First-principles data

formula; symmetry; system; theory; remark; result; lab value
gold; -; -; GGA-PBEsol; -; volume 17.3 Å³ per atom; volume = 16.88 Å³/atom (293 K, diffraction)
wurtzite SiGe; -; (11-20) biaxial strain, ε = +1.2%; PBE0; -; theoretical smallest direct gap 1.722 eV; -
sodium hydroxide; P4/nmm, no. 129; -; HSE06@PBE; -; theoretical band gap 5.21 eV; -
NbTaV2Si4; Pmmm, no. 47; -; r²SCAN; -; density of states within about 0.2 eV of the Fermi level 0.536 states/eV per atom; -
K2CuSb; Cmcm; +1% biaxial strain in the (001) plane; GGA-PBE; -; theoretical smallest direct gap 1.314 eV; -
In2GaAl3N6; P3m1, no. 156; -; DFT-LDA; -; "lowest optical phonon at the zone centre (negative if imaginary) 80.22 cm⁻¹; mean electronic relative permittivity 6.870; long-wavelength refractive index (mean over directions) 2.621; birefringence (extraordinary less ordinary index) 0.076"; -
NbOBrI; -; two-dimensional crystal; LAK; -; electron affinity 4.66 eV; -
LaCrTeO6; P312, no. 149; -; r²SCAN; -; "largest spin moment on one atom 2.828 μB; energy relative to the P-31c order -0.288 meV/atom"; -
Ba2ZrTiO6; P4/mmm; +2% biaxial strain in the (100) plane; GGA-PBEsol; -; volume 14.0 Å³ per atom; -
Al4TeSe2S; P3m1; on the lattice of Ga4TeSe2S; PBE+D3; -; mean electron mass 0.42 electron masses; -
RuCoAl2; Fm-3m, no. 225; -; GGA-PBE; -; "mean Fermi velocity 4.718 10⁵ m/s; shear modulus (Hill average) 112.0 GPa; Young's modulus (Hill average) 281.0 GPa; elastic constant C11 322.2 GPa; elastic constant C12 124.9 GPa; elastic constant C44 121.9 GPa"; -
ZrTi3O8; Cm, no. 8; -; rigid-ion Morse (force field); -; volume 12.2 Å³ per atom; -
cubic BaZrO3; Pm-3m; -; PET-OMat-S (machine-learned potential); -; bulk modulus 148 GPa; -
LaNbO4; I41/a; +1.5% biaxial strain in the (001) plane; GGA-PBEsol; -; volume 14.1 Å³ per atom; unstrained LaNbO4 (C2/c): volume = 13.85 Å³/atom (diffraction)
CsCl-type ScRu; -; (001) biaxial strain, ε = -0.75%; GGA-PBEsol; -; volume 15.7 Å³ per atom; unstrained ScRu (Pm-3m): volume = 16.43 Å³/atom (diffraction)
CdPtBr6; R-3m, no. 166; -; HSE06@PBE; -; theoretical band gap 2.02 eV; -
La2ScInO6; Fm-3m; -; GGA-PBE; -; theoretical smallest direct gap 2.769 eV; -
A15 Nb3Pt; Pm-3n, no. 223; -; GGA-PBE; -; theoretical band gap 0.00 eV; band gap = 0 eV (A15, a metal, no gap)
TaNbO5; Pm, no. 6; -; r²SCAN; -; theoretical smallest direct gap 2.823 eV; -
Re2S3Se; Cm, no. 8; -; PBE+D3(BJ); -; mean distance from the Re site to its 6 nearest neighbours 2.438 Å; -
Cu2GaAlO4; P-3m1, no. 164; -; GGA-PBEsol; -; mean electron mass 0.54 electron masses; -
NbRe3S4Se4; P3m1, no. 156; -; GGA-PBE; doubtful: it includes the strain energy of another functional's geometry; energy of formation -0.36 eV per atom; -
zinc-blende mercury sulfide; -; -; Stillinger-Weber (force field); -; "longitudinal speed of sound in a polycrystal 3.622 km/s; transverse speed of sound in a polycrystal 1.775 km/s; elastic Debye temperature 202.6 K"; "HgS (cinnabar, P3121): longitudinal speed of sound = 2.4 km/s, transverse speed of sound = 1.27 km/s; HgS (phase not stated): Debye temperature = 152 K (calorimetric, extrapolated to 0 K)"
HfSi2O6; C222, no. 21; -; GGA-PBEsol; -; energy of formation -2.89 eV per atom; -
ZrRuBi; P-62m; at 2 GPa; GGA-PBE; -; density of states within about 0.2 eV of the Fermi level 0.652 states/eV per atom; -
rock-salt scandium arsenide; Fm-3m, no. 225; (001) biaxial strain, ε = -1%; DFT-LDA; -; volume 18.9 Å³ per atom; unstrained ScAs (Fm-3m): volume = 20.39 Å³/atom (diffraction)
In5P4As; I-4m2, no. 119; (001) biaxial strain, ε = -0.75%; GGA-PBE; doubtful: the gap is so narrow that the bands may be inverted; mean electron mass 0.02 electron masses; -
In3GaO6; R3, no. 146; sheared by +3.38% between the [0001] and [11-20] axes; GGA-PBE; doubtful; hole mass (harmonic mean over directions) 1.710 m_e; -
Mg2TiSiO6; R3, no. 146; [11-20] axis strained uniaxially by +1.2%; PET-OMat-S (machine-learned potential); -; volume 9.6 Å³ per atom; -
lead metaniobate; R3, no. 146; (0001) biaxial strain, ε = -0.5%; GGA-PBEsol; doubtful; mean electron mass 5.01 electron masses; -
Pb2HfSnO6; Pmm2, no. 25; (010) biaxial strain, ε = +1%; PET-OMat-S (machine-learned potential); -; "energy relative to the unstrained cell 2.085 meV/atom; mean in-plane stress, positive in tension 2.236 GPa"; -
antifluorite magnesium plumbide; -; at 3 GPa; PBE+SOC; -; volume 25.9 Å³ per atom; Mg2Pb (Fm-3m) at ambient pressure: volume = 26.62 Å³/atom (diffraction)